First-principles data

Within DFT (r2SCAN), Y2GeSiO7 (space group Cm) is found to have a volume of 14 Å³ per atom.
An atomically thin sheet of TaNbS2Se2 was studied in DFT-PBEsol, where its lattice constant a equals 3.384 Å, its lattice constant b equals 5.851 Å, its mean distance to the nearest neighbour equals 2.498 Å and its height between the outermost atoms equals 3.395 Å.
trigonal MgCd2ZnO4 (space group P3m1) ((11-20) biaxial strain, ε = -0.5%) was studied in HSE06@PBE, where its calculated smallest direct gap equals 1.769 eV.
hexagonal YGa2 (space group P6/mmm) (uniaxially strained by -1.5% along [0001]) was studied in DFT (LDA), where its volume equals 19 Å³ per atom. In the lab, unstrained YGa2 (P6/mmm) shows a volume of 21.05 Å³/atom (diffraction).
Within mBJ, CuInW2O8 (space group P2) is found to have a mean electron mass of 2.63 electron masses.
rhombohedral Sb2Se2Te (space group R-3m) was studied in DFT (LDA), where its bulk modulus equals 48 GPa.
TaNbFe4Ga2 (space group R-3m) was studied in MACE-MPA-0 (machine-learned potential), where its volume equals 13 Å³ per atom.
Within PET-MAD-S 1.6+D3(BJ) (machine-learned potential), WSSe (space group P-6m2) (remark: without LO-TO splitting) is found to have a top optical phonon of 426 cm⁻¹. When WSSe (Janus 2H-type monolayer, P3m1) is measured, the highest zone-centre phonon is 423 cm⁻¹ (monolayer, 10 K, Raman).
GaN (space group P-6m2) was studied in optB88-vdW, where its volume equals 14 Å³ per atom. Experimentally, GaN (P63mc) has a volume of 11.52 Å³/atom (diffraction).
Within DFT-PBEsol, GaAlAsP (space group Pm) (-4.5% uniaxial strain along [010]) is found to have a longest distance from As to its first shell of neighbours of 2.438 Å and a mean transverse strain of 1.076 %.
rhombohedral Al2NP (space group R3m) (under uniaxial strain of +1% in the [1-100] direction, other dimensions fixed) was studied in DFT (LDA), where its energy relative to the unstrained cell equals 0.703 meV/atom and its uniaxial stress, positive in tension equals 1.706 GPa.
B1 PbS (pressure: 3 GPa) was studied in GW (G0W0 from PBE), where its calculated smallest direct gap equals 0.543 eV. Measurements on PbS (rocksalt, Fm-3m) at ambient pressure find a smallest direct gap of 0.41 eV (300 K).
Within PET-OMat-S+D3(BJ) (machine-learned potential), rhombohedral BaSrTi2O6 (space group R3m) (+2% biaxial strain parallel to (0001), zero out-of-plane strain) is found to have an energy relative to the unstrained cell of 10.08 meV/atom and a mean in-plane stress, positive in tension of 6.009 GPa.
An atomically thin sheet of SiV2MoO10 (uniaxial strain of +1.5% in the sheet plane, transverse to the shortest primitive vector) was studied in DFT-PBEsol, where its electron affinity equals 6.3 eV.
Within PBEsol+U, monoclinic ScNbO4 (space group P2_1) (in the AlNbO4 lattice) is found to have a calculated band gap of 2.9 eV. In the lab, unstrained ScNbO4 (monoclinic wolframite-type, P2/c) shows a band gap of 4.8 eV (powder, UV-vis diffuse reflectance).
monoclinic CsYNi4As4 (space group C2/m) was studied in MACE-MPA-0 (machine-learned potential), where its shear modulus (Hill average) equals 21.86 GPa, its Young's modulus (Hill average) equals 56.24 GPa, its Poisson's ratio (Hill average) equals 0.286, its longitudinal speed of sound in a polycrystal equals 3.499 km/s, its transverse speed of sound in a polycrystal equals 1.915 km/s and its elastic Debye temperature equals 230.2 K.
trigonal LiSbO2 (space group P3m1) was studied in PBE+D3(BJ), where its lattice constant a equals 3.841 Å, its lattice constant c equals 4.681 Å, its density equals 4.461 g/cm³ and its mean distance to the nearest neighbour equals 2.096 Å.
orthorhombic Sn3GeO8 (space group Immm) ((100) biaxial strain, ε = +0.5%) was studied in DFT (r2SCAN), where its calculated smallest direct gap equals 1.670 eV.
Within DFT-PBE, tetragonal Hf3Zr3TiN7 (space group I4mm) is found to have a volume of 12 Å³ per atom.
An atomically thin sheet of BiSbS3 (biaxial strain ε∥ = +1.6%) was studied in DFT (r2SCAN) (remark: doubtful), where its ionization potential equals 6.5 eV.
LiNiBO3 (space group Cc) was studied in DFT (r2SCAN), where its largest spin moment on one atom equals 1.690 μB.
fluorite-type PtSn2 (space group Fm-3m) was studied in DFT-PBE, where its elastic constant C44 equals 20.77 GPa, its Poisson's ratio (Hill average) equals 0.379, its longitudinal speed of sound in a polycrystal equals 3.473 km/s, its transverse speed of sound in a polycrystal equals 1.532 km/s and its elastic Debye temperature equals 180.1 K.
Within GW (G0W0 from PBE), t-HfO2 (uniaxially strained by -1.6% along [100]) is found to have a calculated smallest direct gap of 6.187 eV. In the lab, unstrained HfO2 (monoclinic, P21/c) shows a smallest direct gap of 5.61 eV (powder, 300 K, diffuse reflectance).
Within DFT-PBE, Sc3InN4 (space group Cmmm) (-1% uniaxial strain along [001]) is found to have a mean electron mass of 0.30 electron masses.
Within DFT (LDA), monoclinic CdGaS2Cl (space group P2/m) is found to have a lowest optical phonon at the zone centre (negative if imaginary) of 31.62 cm⁻¹.
monoclinic Mg2GeSiN4 (space group Pc) (uniaxially strained by -0.75% along [001]) was studied in SevenNet-l3i5 (machine-learned potential), where its energy relative to the unstrained cell equals 0.431 meV/atom and its uniaxial stress, positive in tension equals -1.597 GPa.
orthorhombic ScTaGa2 (space group Pmm2) was studied in PET-OMAD-S (machine-learned potential), where its lowest optical phonon at the zone centre (negative if imaginary) equals 31.90 cm⁻¹.
Within DFT-PBEsol, trigonal GeSiO4 (space group P321) (uniaxially strained by -1% along [0001]) is found to have a mean transverse strain of 0.397 %.
Within HSE03, tetragonal Ba2RuNbO6 (space group P4/mmm) is found to have a net moment of 0.1 μB per atom.
Within DFT-PBEsol, SnSi6Ge7 (space group R3) (+1.6% biaxial strain in the (0001) plane) (remark: doubtful: the gap is so narrow that the bands may be inverted) is found to have a mean electron mass of 0.13 electron masses.
Within DFT-PBEsol, TiO2(B) ((001) biaxial strain, ε = +3%) (remark: doubtful) is found to have a hole mass (harmonic mean over directions) of 4.342 m_e. Experiment gives unstrained TiO2 (anatase, I41/amd) a hole mass of 0.8 m_e (298 K).
tetragonal TiZrO4 (space group I-4m2) (in the HfZrO4 lattice) was studied in GW (G0W0 from PBE), where its calculated smallest direct gap equals 3.679 eV. In experiments on unstrained TiZrO4 (alloy, Pbcn), the band gap is 3.65 eV (diffuse reflectance at room temperature).